DFT results

Pa5N7Te3 [P4/nmm, #129] | r2SCAN | volume: 17.9 Å3/atom
Ti5Ta3Al2B8C2 [P63/mmc] | r2SCAN | volume: 10.7 Å3/atom
KW4N5 [P4/mmm] | r²SCAN+rVV10 | volume: 13.1 Å3/atom
YCu2ScTe2Se2 [P3m1, #156] | HSE06 | volume: 25.1 Å3/atom
KAgSe [P63/mmc] | r²SCAN+rVV10 | volume: 26.4 Å3/atom [experimental value: KAgSe (P4/nmm): volume = 25.84 Å³/atom (diffraction)]
Na3ReO5 [P3121] | r2SCAN | volume: 13.1 Å3/atom [experimental value: Na3ReO5 (P31): volume = 13.39 Å³/atom (diffraction)]
Ca24Mg7PtO32 [C2/m, #12] | PBE0 | volume: 12.8 Å3/atom
GeB2O4 [Pna21, #33] | r2SCAN | volume: 9.5 Å3/atom
NaHfIr4AlSi2 [P4/mmm, #123] | r2SCAN | volume: 16.0 Å3/atom
Na7O2(PO4) [Cc] | PBEsol | volume: 14.0 Å3/atom
CsCa3Nb8O16 [P2/c, #13] | r2SCAN | volume: 13.5 Å3/atom
RbSc4FeIrTe2 [P4/mmm, #123] | r2SCAN | volume: 26.0 Å3/atom
ZnInAsTe [R3m, #160] | r²SCAN+rVV10 | volume: 28.2 Å3/atom
Ac2CuO4 [P4/nmm] | r2SCAN | volume: 15.2 Å3/atom
V3B7 [C2/m, #12] | r2SCAN | volume: 7.7 Å3/atom
chalcopyrite AgGaSe2 [I-42d] | r2SCAN | volume: 24.9 Å3/atom [experimental value: volume = 24.42 Å³/atom (diffraction)]
delafossite CuScO2 [R-3m, #166] | r2SCAN | volume: 12.7 Å3/atom [experimental value: volume = 12.75 Å³/atom (diffraction)]
ordered W0.5Mo0.5O3 [Pmn21, #31] | r²SCAN+D4 | volume: 12.5 Å3/atom
ordered Ba1.5Sr0.5C3 [P-1, #2] | r²SCAN+rVV10 | volume: 19.5 Å3/atom
Sc5In7Sn8 [P4/m] | r2SCAN | volume: 23.6 Å3/atom
OsIrSiP7 [P21, #4] | r2SCAN | volume: 16.0 Å3/atom
RbNaGe2O5 [P21/c, #14] | HSE06 | volume: 16.1 Å3/atom
Ta2AlC [R-3m, #166] | r2SCAN | volume: 15.0 Å3/atom
Na5InTe3 [P21/c] | r²SCANh | volume: 31.7 Å3/atom
AgBi4Te3 [R-3m] | r²SCAN+D4 | volume: 32.2 Å3/atom
Ga6Te5Se [P-62m, #189] | r²SCAN+rVV10 | volume: 29.3 Å3/atom
La3CuO6 [P2/m] | r²SCAN+U+rVV10 | volume: 14.7 Å3/atom
Yb2CrO6 [C2/c, #15] | r2SCAN | volume: 11.8 Å3/atom
Gd15BiO24 [R3, #146] | r2SCAN | volume: 15.7 Å3/atom
La3ThO5N [P21/m] | r2SCAN | volume: 16.5 Å3/atom
KPb12MoS14 [R-3, #148] | r2SCAN | volume: 26.4 Å3/atom
Sr6Ru5O18 [P3, #143] | r2SCAN | volume: 12.9 Å3/atom